Simulation summary

Crystal	Space group	Case	Theory	Remark	Result	experiment
HfWTi2O8	Cmmm	neutral Hf-on-Ti antisite, 24-atom cell, from the pure elements	DFT-HSE06	doubtful: it includes the strain energy of another functional's geometry	defect formation energy -0.98 eV	-
Pt2GeSn	Pmmn	(001) surface, 13.7 Å film	DFT-PBEsol	-	DOS within ~0.2 eV of EF 0.376 states/eV per atom	-
tetragonal ScSr2O3F	P4/nmm	-	SOGGA	doubtful: it includes the strain energy of another functional's geometry	formation energy from the elements -3.30 eV atom⁻¹	-
MoReS4	Pm	sheet, 2 layers	HSEsol	-	electron band mass 1.05 mₑ	-
KNaGe2As2	-	(11-20) film, about 8 Å thick	DFT-PBEsol	-	ionization energy 3.18 eV	-
trigonal BaGeOsO6	P312	(11-20) surface plane, slab thickness = 7.7 Å	r²SCAN+rVV10	-	CBM depth below vacuum 4.82 eV	-
V4FeGe3	I4/mcm	(100) surface, 9.4 Å film	DFT-r2SCAN	doubtful	calculated VBM–CBM gap 0.00 eV	-
orthorhombic RhMg2	Cmcm	-	DFT (LDA)	doubtful: it includes the strain energy of another functional's geometry	formation energy from the elements -0.37 eV atom⁻¹	-
monoclinic Zr8C3N2	C2/m	-	DFT-PBEsol	-	DOS within ~0.4 eV of EF 0.403 states/eV per atom	-
CuCd2InSe4	Cm	(010) surface, 10.5 Å film	DFT-r2SCAN	-	mean distance to the closest neighbouring atom 2.499 Å; separation of the film's two opposite outermost atomic planes 9.078 Å; smallest interatomic separation 2.349 Å	-
tetragonal La5CaS8	I-4	neutral S monovacancy (V_S) (site 1 of 2), supercell size: 28 atoms	DFT-HSE06	-	DOS within ~0.4 eV of EF 0.388 states/eV per atom	-
orthorhombic SnPb2Se3	Cmmm	(010) surface plane, slab thickness = 9.1 Å	DFT-PBEsol	-	surface formation energy 0.30 J/m²	-
HfV2Ga4	I4/mmm	-	DFT-r2SCAN	-	a-axis length 6.405 Å; unit-cell edge length c 5.148 Å; calculated density 8.795 g/cm3; mean distance to the closest neighbouring atom 2.569 Å; smallest interatomic separation 2.523 Å	a = 6.45, c = 5.2 Å (experimental value quoted from Grin et al.)
AuInSn	F-43m	neutral He interstitial, 24-atom cell	DFT-PBEsol	doubtful	DOS within ~0.4 eV of EF 0.310 states/eV per atom	-
monoclinic NiAgO2	C2/m	(100) surface plane, slab thickness = 5.2 Å	DFT-PBEsol	-	ionization energy 5.24 eV	-
orthorhombic InCu10La	Pmmm	neutral Cu monovacancy (V_Cu) (site 2 of 5), supercell size: 24 atoms, reference: pure elements	PET-OMat-S (machine-learned potential)	-	defect formation energy 1.18 eV	-
Ti2C	I41/amd	-	MS1	-	DOS within ~0.4 eV of EF 0.494 states/eV per atom	-
ScOI	-	substitutional Br on the I site (Br_I) (2-fold site) in a sheet, 25% Br doping	vdW-DF-cx	doubtful	ionization energy 5.92 eV	-
Ga2SeSTe	Cc	-	DFT-HSE06	-	median energy of optical transitions 6.146 eV	-
rhombohedral Sn2Pb3Se2Te3	R3m	(11-20) surface plane, slab thickness = 8.8 Å	DFT-PBEsol	-	ionization energy 4.54 eV	-
Li4Ga4S4TeSe3	P1	-	DFT-HSE06	-	calculated VBM–CBM gap 3.28 eV	-
hexagonal Al9Pd2Ba	P6/mmm	substitutional Ni on the Pd site (Ni_Pd), 1 out of 4	DFT-HSE06	doubtful: it includes the strain energy of another functional's geometry	energy of substitution 0.27 eV	-
Mg2SeTe	R3m	S substituting for Se, 1 in 16	r²SCAN+rVV10	doubtful: it includes the strain energy of another functional's geometry	energy of substitution -0.34 eV	-
Ta2PtS2Se4	-	substitutional P on the Se site (P_Se) (3-fold site) in a sheet, 25% P doping	SOGGA	doubtful	work function φ 5.33 eV	-
Mg2AuAg	Fm-3m	Cd substituting for Mg, 1 in 16	r²SCAN+SOC	doubtful: it includes the strain energy of another functional's geometry	energy of substitution 0.52 eV	-
orthorhombic Rh2Pt2Ca3Ge4	Immm	neutral Pt-on-Rh antisite defect (Pt_Rh), supercell size: 33 atoms	DFT-HSE06	-	DOS within ~0.4 eV of EF 0.312 states/eV per atom	-
Mn5Si3-type Y5Si3	-	substitutional Re on the Si site (Re_Si), 1 out of 12	DFT-r2SCAN	-	a-axis length 8.439 Å; unit-cell edge length c 6.399 Å; average distance from the impurity site to the 11 nearest atoms 3.127 Å; change in average atomic volume -0.216 %	-
orthorhombic V5Ti	Cmmm	(100) surface plane, slab thickness = 8.6 Å	DFT (LDA)	-	work function φ 4.38 eV	-
tetragonal Fe2BaSe4	I4/m	(101) surface plane, slab thickness = 12.9 Å	DFT-r2SCAN	not the ground state; doubtful	work function φ 4.97 eV	-
CaAuCuGe2	I-4m2	(100) surface, 6.3 Å film	r²SCAN+SOC	-	DOS within ~0.2 eV of EF 0.358 states/eV per atom	-
rhombohedral B5P2As2Sb	R3m	neutral H at an interstitial site (H_i), supercell size: 30 atoms	DFT-r2SCAN	-	displacement d_max of the most displaced host atom 0.480 Å	-
hexagonal InSc4GeC2	P-6m2	neutral C monovacancy (V_C), supercell size: 32 atoms, reference: pure elements	DFT-r2SCAN	-	defect formation energy 1.71 eV	-